Simulation summary

When MoNb2O8 (No. 8) is calculated with DFT-LDA (remark: doubtful: it includes the strain energy of another functional's geometry), the ΔEf is -2.64 eV/atom.
When ordered Sn0.5Ge0.5 (No. 216) (+1.5% (001) biaxial strain) is calculated with HSE, the average volume per atom is 29.3 A^3/atom.
We ran MACE-MPA-0+D3(BJ) (machine-learned potential) on ordered K0.5Na0.5AuS (No. 38) and found that its ΔEf is -0.70 eV/atom.
When BrCN (No. 59) (pressurized to 6 GPa) is calculated with r2SCAN+D3(BJ) (remark: without LO-TO splitting), the top zone-centre optical mode is 2262 cm^-1. In experiments on BrCN (Pmmn) at ambient pressure, the highest zone-centre phonon is 2190 cm⁻¹ (polycrystal, 78 K, Raman).
When S2Se2SnTi (No. 6) (pressurized to 4 GPa) is calculated with DFT-LDA, the average DOS within approximately ±0.2 eV of the Fermi level is 0.283 states/eV per atom.
When Ga2W (No. 63) is calculated with GGA-PBEsol, the θD from elastic constants is 402.6 K.
When Hf5Pd (No. 123) is calculated with GGA-PBEsol, the ΔEf is -0.22 eV/atom.
We ran DFT-LDA on GeSe (R-3m) (remark: without LO-TO splitting) and found that its top zone-centre optical mode is 253 cm^-1. Experimentally, GeSe (gamma, hexagonal layered, P63mc) has a highest zone-centre phonon of 269 cm⁻¹ (Raman spectroscopy).